| Formula | Symmetry | Case | Functional | Remark | Result | measured |
|---|---|---|---|---|---|---|
| baddeleyite-type NbNO | P21/c | F substituting for O, 1 in 8 | DFT-PBEsol | - | length of lattice vector a 4.955 Å; cell length b 5.029 Å; cell parameter along the c axis 5.185 Å; average distance from the dopant site to its 3 nearest neighbors 2.173 Å; change in average atomic volume 0.525 % | - |
| tetragonal K4IrO4 | I4/m | (100) face, 7.8 Å thick layer | DFT-PBEsol | - | surface energy 0.5 J/m² | - |
| orthorhombic ordered W0.25Mo0.75 | Cmmm | (010) face, 6.7 Å thick layer | DFT (LDA) | doubtful | density of states N(E) averaged over approximately E_F ± 0.2 eV 0.889 states/eV per atom | - |
| tetragonal LiBaGaP2 | I-4m2 | (100) face, 4.0 Å thick layer | DFT-PBE | - | ionization potential (IP) 3.5 eV | - |
| 2H-MoSe2 | - | - | DFT-PBE | - | computed widest DOS gap near the Fermi level E_F 0.740 eV; computed energy of the lowest unoccupied state relative to the highest occupied state 0.740 eV | band gap = 1.09 eV (indirect) |
| thortveitite-type Mg2P2O7 | - | neutral V_O defect (site 2 of 3), 33-atom simulation cell | DFT-PBEsol | - | mean outward displacement of first-shell atoms from the defect site -0.429 Å; largest atomic shift in the host crystal 0.430 Å | - |
| orthorhombic Sr4Au4AsPBi2 | Imm2 | neutral V_Bi defect, 24-atom simulation cell | DFT-PBEsol | doubtful: the moment doesn't fit the electron count, so bands are partly filled on this k-mesh | computed energy of the lowest unoccupied state relative to the highest occupied state 0.000 eV | - |
| CdZnSe2 | Pmc21 | neutral Cd vacancy, 32-atom cell, from the pure elements | RPBE | doubtful | defect formation energy 3.2 eV | - |
| BeSiP2 | - | (11-20) film, about 11 Å thick (on the ordered crystal's own axes), with Sb for the outermost P | LAK | - | ionization potential (IP) 5.1 eV | - |
| paraelectric CsH2PO4 | - | - | r²SCAN+rVV10 | - | volume 14 Å³/atom | volume = 14.67 Å³/atom (diffraction) |
| orthorhombic AlB3P2Sb2 | Cmm2 | - | optB88-vdW | - | density of states N(E) averaged over approximately E_F ± 0.4 eV 0.040 states/eV per atom | - |
| scheelite LaNbO4 | - | (001) face, 5.9 Å thick layer | rev-vdW-DF2 | doubtful: it includes the strain energy of another functional's geometry | surface energy 0.9 J/m² | - |